Simulation summary

Within HSE06@PBE, HfSiC$_2$ [P3m1] (under biaxial strain of +3% in the (0001) plane, other dimensions fixed) is found to have a theoretical energy gap of 1.59 eV.
Ga$_2$TeSe [P$\bar{6}$m2] was studied in PBEsol+D3 (remark: without LO-TO splitting), where its highest phonon wavenumber at q = 0 (without LO–TO splitting) equals 305 cm-1.
Pt$_5$NiSi$_3$ [Amm2] ((001)-plane biaxial strain: -1%) was studied in DFT-PBEsol, where its density of states N(E) averaged over approximately E$_F$ ± 0.2 eV equals 0.218 states/eV per atom, its strain-induced change in total energy equals 1.174 meV atom⁻¹ and its mean in-plane stress σ$_∥$ (positive = tensile) equals -1.455 GPa.
Within rSCAN, trigonal selenium (remark: without LO-TO splitting) is found to have a highest phonon wavenumber at q = 0 (without LO–TO splitting) of 242 cm-1. As measured, Se (P3121) has a highest zone-centre phonon of 29.5 meV (trigonal, A1 mode, Raman).
diamond cubic silicon [Fd$\bar{3}$m] was studied in MACE-MPA-0 (machine-learned potential), where its shear modulus (VRH average) equals 49.16 GPa, its E$_{Hill}$ equals 124.0 GPa, its C$_{11}$ equals 127.3 GPa, its C$_{12}$ equals 65.87 GPa, its C$_{44}$ equals 67.36 GPa and its ν$_H$ equals 0.261. Experimentally, it has a shear modulus of 67 GPa (diamond, 298 K, in the (111) plane), a Young's modulus of 160 GPa (roughly), a C11 of 165.7 GPa (cubic, single crystal), a C12 of 63.9 GPa (diamond cubic, single crystal, 300 K, picosecond acoustics phonon imaging), a C44 of 79.6 GPa (cubic, single crystal, 298 K) and a Poisson's ratio of 0.23 (substrate, approximate).
InGa$_2$P$_3$ [I$\bar{4}$m2] was studied in HSE06@PBE, where its theoretical energy gap equals 2.02 eV.
Within DFT-PBEsol, CsSrFe4As4 [C2/m] is found to have a total magnetic moment per atom of 0.17 μB per atom.
Within MACE-MPA-0 (machine-learned potential), ScPtNiSi$_2$ [I4mm] is found to have a lowest q = 0 optical phonon frequency ν$_{opt}$ (minus sign if imaginary) of 113.3 cm-1.
gamma-gallium selenide was studied in PET-MAD-S 1.6 (machine-learned potential) (remark: doubtful: it includes the strain energy of another functional's geometry), where its relative energy E$_{rel}$ (reference: P63mc structure) equals 0.38 meV atom⁻¹.
Within rev-vdW-DF2, MoTa$_3$O$_8$ [Cm] (under 6 GPa pressure) is found to have a density of states N(E) averaged over approximately E$_F$ ± 0.4 eV of 0.223 states/eV per atom.
Within DFT-r2SCAN, cubic GeTe [Fm-3m] is found to have a shear modulus (VRH average) of 45.59 GPa, an E$_{Hill}$ of 106.0 GPa, a C$_{11}$ of 161.1 GPa, a C$_{12}$ of -2.08 GPa and a C$_{44}$ of 30.22 GPa. Measurements on GeTe (R3m) find a shear modulus of 20 GPa (resonant ultrasound spectroscopy at room temperature) and a Young's modulus of 50.9 GPa (resonant ultrasound spectroscopy at room temperature).
GaAl3B2N6 [P3m1] was studied in DFT-PBE, where its lattice parameter along the a axis equals 2.984 angstrom, its c lattice constant equals 14.51 angstrom, its crystallographic density D$_x$ equals 3.803 g cm⁻³ and its average nearest-neighbor distance ⟨d$_{NN}$⟩ equals 1.736 angstrom.